Computed values

Calculations on alpha-tantalum (under biaxial strain of +3% in the (110) plane) with PET-OMat-S (machine-learned potential) yield a strain energy E$_s$ of 17.61 meV per atom and an average in-plane normal stress (+ tensile, − compressive) of 5.455 GPa.
Calculations on WPbS$_3$Se (P3m1) (lattice fixed to that of SnWS$_3$Se) with DFT (LDA) yield a calculated energy gap of 0.00 eV.
Calculations on Cu4ClI3 (Cm) (+1.8% shear strain between [001] and [010]) with DFT-PBE yield a harmonic mean of the directional hole effective masses of 0.591 m_e.
Calculations on ordered Cd$_{0.5}$Zn$_{0.5}$S (R3m) (applied [11$\bar{2}$0]–[1$\bar{1}$00] shear of +2.25%) with HSE06@PBE yield a calculated smallest valence-to-conduction band gap at the same k-point of 2.166 eV.
Calculations on iron diselenide (FeSe$_2$) (P$\bar{3}$m1) with DFT-HSE06 (remark: not the ground state) yield a net magnetic moment μ of 0.71 μB per atom.
Calculations on ordered Ba$_{0.5}$Sr$_{0.5}$Ga$_5$ (P6/mmm) with DFT-PBEsol yield a formation enthalpy of -0.27 eV/atom.
Calculations on TiTaSi4 (F222) (+2% biaxial strain in the (010) plane, other dimensions held) with DFT-r2SCAN (remark: doubtful) yield a strain energy E$_s$ of 17.22 meV per atom.
Calculations on GaInZn$_3$O$_6$ (R3m) with DFT-PBE yield an atomic volume of 12.3 Å^3/atom.
Calculations on ordered Sn$_{0.5}$Ge$_{0.5}$Se$_{0.5}$Te$_{0.5}$ (P4mm) with DFT-PBE (remark: without LO-TO splitting) yield a highest-frequency Γ mode without LO–TO splitting of 175 cm-1.
With DFT-PBE, we obtain for silica (SiO$_2$) (I4$_1$/amd) an E − E(P41212) of 113.3 meV per atom.
Calculations on Hf3Zr3Si2O16 (C2) (on the lattice of Hf3Zr3Ti2O16) with DFT-PBE yield an average nearest-neighbor distance ⟨d$_{NN}$⟩ of 1.911 Å and an avg. NN distance at the Si site (4 neighbors) of 1.695 Å.
Calculations on Co4Rh3Al7 (P3m1) with SevenNet-l3i5 (machine-learned potential) (remark: without LO-TO splitting) yield a highest-frequency Γ mode without LO–TO splitting of 426 cm-1.
With DFT-PBE, we obtain for ordered Zr$_{0.5}$Ti$_{0.5}$O$_2$ (Pmn2$_1$) ([100] axis strained uniaxially by +3%) a strain energy E$_s$ of 7.253 meV per atom and a uniaxial normal stress (compression negative) of 4.067 GPa.
With SevenNet-l3i5 (machine-learned potential), we obtain for ordered In$_{0.75}$Ga$_{0.25}$AlO$_3$ (R3) an atomic volume of 10.3 Å^3/atom.
With DFT-HSE06, we obtain for Cu2CdSnO4 (P-3m1) (+1.5% biaxial strain in the (0001) plane, other dimensions held) a maximum site-projected spin moment of 0.225 μ_B.
With rVV10, we obtain for pyrite-type palladium diselenide an electronic density of states near the Fermi level (within about 0.4 eV) of 0.580 states/eV per atom, a VRH shear modulus G of 16.96 GPa, a Young's modulus E in the Hill approximation of 47.62 GPa, an elastic tensor component C$_{11}$ of 97.12 GPa, an elastic tensor component C$_{12}$ of 75.18 GPa and an elastic tensor component C$_{44}$ of 22.72 GPa.
With MACE-MPA-0 (machine-learned potential), we obtain for Co$_2$CuP$_2$I$_2$ (F$\bar{4}$3m) a formation enthalpy of -0.04 eV/atom.
Calculations on ordered In$_{0.5}$Ga$_{1.5}$O$_3$ (R3) with PBE0@PBE yield a calculated energy gap of 4.51 eV. As measured, In0.5Ga1.5O3 (alloy) has a band gap of 4.55 eV (film).
Calculations on BiLi$_3$S$_3$ (R3c) with HSE03 yield a calculated energy gap of 3.23 eV.
With rev-vdW-DF2, we obtain for WPtSe$_4$ (P2/m) an atomic volume of 21.6 Å^3/atom.
With PET-OMat-S (machine-learned potential), we obtain for LaZn5 (P6/mmm) an atomic volume of 18.4 Å^3/atom. As measured, it has a volume of 18.36 Å³/atom (296 K, diffraction).
With WC, we obtain for ordered In$_{0.75}$Al$_{0.25}$Sb (R3m) an atomic volume of 33.7 Å^3/atom.
With PET-MAD-S 1.6 (machine-learned potential), we obtain for ordered In$_{0.5}$Al$_{0.5}$As$_{0.75}$P$_{0.25}$ (Pm) a VRH shear modulus G of 34.25 GPa, a Young's modulus E in the Hill approximation of 87.03 GPa, a Poisson's ratio (Hill) of 0.271, a Vickers hardness H$_V$ from an empirical formula of 5.172 GPa, a longitudinal wave velocity of the polycrystalline aggregate of 4.911 km/s and an isotropic aggregate V$_S$ of 2.755 km/s.
With DFT-PBE, we obtain for ordered Ga$_{0.25}$In$_{0.75}$N (P$\bar{4}$3m) a formation enthalpy of 0.02 eV/atom.